Calculated properties

Crystal, Symmetry, Case, Theory, Remark, Theoretical smallest valence-to-conduction band gap at the same k-point [eV], expt.
scheelite-type NaO4I, "I41/a, #88", +3% isotropic strain within the (001) plane, HSE06@PBE, -, 3.997, -
Al3 As1 Sb2, "P3m1, #156", +3% biaxial (11-20) strain at constant perpendicular cell length, PBE0, -, 1.310, -
PF4Br, P4/nmm, -, HSE06@PBE, -, 3.777, -
Lu1 O8 Ta2 Y1, "C2, #5", -, r²SCAN+rVV10, -, 4.662, -
Ge3 S4 Sn1, "Cm, #8", -, DFT-PBE, -, 0.875, "Ge0.75Sn0.25S (Pnma): smallest direct gap 1.43 eV (nanostructure, diffuse reflectance)"
stishovite (SiO2), "P42/mnm, #136", -, DFT-PBE, -, 4.867, "optical gap 8.75 eV (single crystal, 290 K, optical absorption threshold)"
Ba2 O6 Ti1 Zr1, "Pmm2, #25", -, DFT-HSE06, -, 4.230, -
Na2 Nb1 O6 Ta1, "Pm, #6", -, PBE0@PBE, -, 4.893, -
CaCl2, R-3m, -, DFT-HSE06, -, 6.880, "CaCl2 (Pnnm): band gap 10.5 eV (single crystal, XPS and quantum yield)"
In1 N3 Y2, "P-3m1, #164", at the lattice parameters of Sc2InN3, DFT-PBE, -, 1.639, -
4H-ZnS, "P63mc, #186", -, GW (G₀W₀@PBE), -, 3.379, band gap 3.85 eV (4H)
2H β-GaSe, -, -, GW (G₀W₀@PBEsol), -, 1.692, "smallest direct gap 1.97 eV (powder, diffuse reflectance)"
Ga1 In1 S1 Se1, "P3m1, #156", +3% isotropic strain within the (0001) plane, HSE06@PBE, doubtful: a single step from semilocal orbitals may not be sound here, 0.776, -
Ga3 In1 S1 Se3, "P3m1, #156", -, rev-vdW-DF2, -, 0.464, -
Al4 Hg1 Mg1 O8, "F-43m, #216", -, PBE0@PBE, -, 4.802, -
K3 Sb1, "P63/mmc, #194", +2% biaxial (0001) strain at constant perpendicular cell length, DFT-PBEsol, -, 0.369, "unstrained K3 Sb1 (α, P63/mmc): band gap 1.1 eV"
tetragonal PbTiO3, "P4mm, #99", -1.2% isotropic strain within the (001) plane, GW (G₀W₀@PBE), -, 4.147, -
As1 Bi3 O7, "P-1, #2", -1% isotropic strain within the (001) plane, DFT (LDA), -, 2.042, -
NiAs2, C2/c, -, r²SCANh, "doubtful: the k-points may have missed a band edge, or a crossing of bands", 1.366, "NiAs2 (β, rammelsbergite, marcasite type, Pnnm): band gap 0.05 eV (ceramic, thermal gap, approximate, from data at 400-500 K, resistivity vs temperature)"
Ga3AlP2As2, Pm, +1.6% biaxial strain in the (001) plane, HSE06@PBE, -, 1.671, -
Al1 Ga3 In2 N6, "P3m1, #156", -, PBE0, -, 2.234, -
Al1 Lu1 O3, "R3c, #161", +1.6% biaxial (0001) strain at constant perpendicular cell length, HSE06@PBE, -, 6.665, -
HfSiC2, P3m1, -, PBE0@PBE, -, 2.589, -
wurtzite CdSe, -, -, HSE06@PBE, -, 1.455, "band gap 1.74 eV (α, 298 K)"